First-principles data

formula  space group  lab value  method  remark  result
triclinic C30H28N2NiS4  P-1  -  r2SCAN+rVV10  -  B/G 3.48; v_l 3.30 km/s; transverse acoustic velocity 1.50 km/s; mean sound speed 1.69 km/s; Debye temperature 234 K; κ_L,min 0.75 W/m-K
triclinic C15H10ClFO  P-1  -  r2SCAN+rVV10  -  V_zz at the O nucleus -17.2 ×10²¹ V/m²; η_Q(O) 0.12; magnitude of C_Q(O) 10.7 MHz; highest ν_NQR(O) 3.19 MHz; V_zz at the Cl nucleus 34.6 ×10²¹ V/m²; η_Q(Cl) 0.18
La2NpHfN4  P2/m  -  r²SCAN  -  distance between the nearest hafnium and nitrogen atoms 2.25 Å; distance between the nearest neptunium and nitrogen atoms 2.38 Å; distance between the nearest lanthanum and nitrogen atoms 2.60 Å
monoclinic KCoC4O4  C2/c  -  r²SCAN  -  potassium 3p occupation number per atom 6.0; normalized first moment of the occupied K 3p projected density of states about the VBM -13.07 eV; cobalt 3d occupation number per atom 7.8; normalized first moment of the occupied Co 3d projected density of states about the VBM -1.70 eV; carbon 2p occupation number per atom 2.3; normalized first moment of the occupied C 2p projected density of states about the VBM -5.34 eV
orthorhombic Y2NiC4  Ibam  -  r²SCAN  -  ρ × λ (worst axis) 45.2 ×10⁻¹⁶ Ω m²
tetragonal ScIr2Al  P4/mmm  -  r²SCAN  -  absorptive part of the interband relative permittivity at 3 eV 9.9; absorptive part of the interband relative permittivity at 5 eV 13
monoclinic La3Cr2AmV2O12  P2  -  r2SCAN+U  -  valence-band separation E_v1 − E_v2 within the VBM spin channel 0.02 eV
cubic Sc6Al2CO  Fm-3m  -  r²SCAN  -  scandium 3d occupation number per atom 1.8; normalized first moment of the occupied Sc 3d projected density of states about E_F -2.16 eV; aluminum 3p occupation number per atom 2.8; normalized first moment of the occupied Al 3p projected density of states about E_F -1.98 eV; carbon 2p occupation number per atom 3.5; normalized first moment of the occupied C 2p projected density of states about E_F -3.09 eV
CrHf3S8  R-3m  -  r2SCAN+rVV10  metallic, and in good metals electrons carry most of the heat  B/G 2.57; v_l 3.34 km/s; transverse acoustic velocity 1.69 km/s; mean sound speed 1.90 km/s; Debye temperature 203 K; κ_L,min 0.48 W/m-K
orthorhombic Mn3CoRh2As3  Amm2  -  r²SCAN  -  ΔH_f -0.44 eV per atom
cubic SrMgPt4  F-43m  -  r²SCAN  -  average Bader charge of Sr 1.36 e; average Bader charge of Mg 1.60 e; average Bader charge of Pt -0.74 e
2H-niobium diselenide  -  C11 = 106 GPa, C12 = 14 GPa, C13 = 31 GPa, C33 = 42 GPa (inelastic neutron scattering), C44 = 19 GPa  r2SCAN+rVV10  -  elastic tensor component C11 150 GPa; elastic tensor component C12 49.9 GPa; elastic tensor component C13 9.7 GPa; elastic tensor component C33 47.8 GPa; elastic tensor component C44 9.2 GPa